Calculated properties

formula; symmetry; system; expt.; theory; volume [Å³ per atom]
tetragonal Ni₄Ir; I4/m; -; -; r2SCAN; 11.4
hexagonal Hf₅AgSn₃; P6₃/mcm; -; -; PBEsol; 20.5
rock-salt barium sulfide; -; -; volume 32.58 Å³/atom (diffraction); r2SCAN; 33.1
monoclinic ZnMnF₅; C2/c; -; -; r²SCAN+U; 12.6
orthorhombic AgSbTe; Pnma; -; -; r²SCAN+rVV10; 32.7
orthorhombic ScMn₂B; Cmcm; -; -; r2SCAN; 13.0
monoclinic CaSi₇N₁₀; Pc; -; -; HSE06; 11.8
tetragonal TlNi₂S₂; I4/mmm; -; volume 18.36 Å³/atom (diffraction); PBEsol; 17.3
rhombohedral Mn₃GeO₆; R3; -; -; HSE06; 10.3
monoclinic Ag₂I₃Br; P2₁/m; -; -; rev-vdW-DF2; 32.9
orthorhombic La₂Pt₈B; Amm2; -; -; r2SCAN; 17.9
YI2Cl; C2/m; -; -; r²SCAN+rVV10; 39.9
hexagonal HfCoGa; P6̄2m; -; -; r2SCAN; 15.1
cubic Cd₂TiO₄; Fd3̄m; -; -; r2SCAN; 13.0
monoclinic Ni₄GeB; C2/c; -; -; r2SCAN; 10.3
MnTa4S8; P63/mmc; -; -; r2SCAN; 18.7
Rb3LiPb4; Cmcm; -; -; r2SCAN; 39.6
pyrite-type PbO2; Pa-3; -; PbO2 (P42/mnm): volume 13.88 Å³/atom (diffraction); r²SCAN+rVV10; 12.8
stannite CuZn₂GaSe₄; I4̄2m; -; -; HSE06; 22.7
orthorhombic cadmium gallate (CdGa₂O₄); Imma; -; -; r2SCAN; 11.4
cubic Mg₃FeO₄; Pm3̄m; -; -; r²SCAN+U; 9.6
TaFeGe; Pnma; no spin; -; r2SCAN; 13.9
monoclinic Li₃AuBi; P2₁/m; -; -; r2SCAN; 18.4
orthorhombic Nb₂V₂CoNi; Amm2; -; -; r2SCAN; 13.9